First-principles data

CsAgF2 (P4/mmm) by HSEsol => calculated VBM–CBM gap 3.27 eV
CrB-type NiB by DFT (LDA) => atomic volume 7.6 Å^3/atom; vs experiment: volume 8.02 Å³/atom (diffraction)
Cs2SbNbO6 (P4/mmm) by DFT (PBEsol) => atomic volume 13.9 Å^3/atom
K2AgI3 (P-3m1) by DFT (PBEsol) => lowest optical phonon frequency at Γ (imaginary shown as negative) 38.17 cm-1, average electronic part of the relative permittivity 3.939, direction-averaged n(0) 1.985, birefringence n∥ − n⊥ relative to the optic axis -0.120
α-KHF2 (I4/mcm), -0.75% uniaxial strain along [110] by MACE-MPA-0+D3(BJ) (machine-learned potential) => atomic volume 13.8 Å^3/atom; vs experiment: unstrained KHF2 (I4/mcm): volume 13.68 Å³/atom (diffraction)
double perovskite ScPb2SbO6, -0.5% biaxial strain in the (111) plane by DFT (PBE) (remark: doubtful: the cells may differ in a second way, such as a distortion that only some of them made, so their differences needn't come from the stated change) => atomic volume 13.8 Å^3/atom
ScTaO4 (Cmmm), -1.2% biaxial strain in the (001) plane by PBE0 => calculated minimum direct band gap 4.854 eV
ScP (P6_3mc), on the lattice of InP by MACE-MPA-0 (machine-learned potential) => elastic tensor component C44 18.09 GPa
CsInS2 (I-42d) by PET-OMAD-S (machine-learned potential) => elastic tensor component C44 8.58 GPa
ZnWO4 (F-43m) by DFT (PBE) => calculated VBM–CBM gap 5.10 eV
Si3GeO8 (Pmmm) by DFT (r2SCAN) => directionally averaged hole effective mass (harmonic mean) 1.268 mₑ
GeTe, nanosheet by rev-vdW-DF2 => CBM depth below vacuum 3.56 eV
ordered In0.5Al0.5Sb (P-4m2), +2.4% uniaxial strain along [001], other dimensions held by PBE+D4 (remark: without LO-TO splitting) => maximum zone-center phonon frequency (no LO-TO splitting) 306 cm-1
zincblende InAs (F-43m), +2.25% biaxial strain in the (110) plane by PBEsol+D3(BJ)-ATM => calculated VBM–CBM gap 0.00 eV; vs experiment: unstrained InAs (F-43m): band gap 0.35 eV (298 K)
ordered Ta0.5Nb0.5Co2 (F-43m), -2.4% uniaxial strain along [001] by DFT (PBE) => calculated VBM–CBM gap 0.00 eV
GeSe, nanosheet by CHGNet 0.3.0 (machine-learned potential) (remark: doubtful: it relaxed to a cell whose proportions differ from the given one's by over 8%) => average in-plane Young's modulus of the sheet 15.57 N/m
Ge2Sc2Te5 (P-3m1), +2% biaxial strain in the (0001) plane, other dimensions held by rev-vdW-DF2 => ⟨dNN⟩ 2.942 angstrom, shortest Ge–neighbor distance in the first coordination shell 2.992 angstrom, longest Ge–X distance (X = first-shell neighbor) 3.024 angstrom
Sb6SeTe8 (Cm) by PBE+D3(BJ) => lattice parameter a 22.05 angstrom, b lattice parameter 4.244 angstrom, length of lattice vector c 10.21 angstrom, D_calc 6.551 g/cc, ⟨dNN⟩ 2.988 angstrom, conventional unit cell angle β 103.8 degrees
TiTaCoAl (Pmmm) by PET-OMat-S (machine-learned potential) => lowest optical phonon frequency at Γ (imaginary shown as negative) 127.0 cm-1
Pb4Nb2O9 (P-3m1), at 2 GPa by DFT (r2SCAN) => effective mass of electrons 0.84 mₑ
Fe3MnPtNi (P4mm) by DFT (r2SCAN) => calculated VBM–CBM gap 0.00 eV
Mn2Pt2SnSb (R3m) by DFT (PBEsol) => atomic volume 19.1 Å^3/atom
ordered HfSe1.4Te0.6 (P3m1) by PBE+D3(BJ) => electronic density of states near the Fermi level (within about 0.4 eV) 0.188 states/eV per atom
NaBr2F (P4/mmm), at 0.5 GPa by PET-MAD-S 1.6+D3(BJ) (machine-learned potential) => atomic volume 22.7 Å^3/atom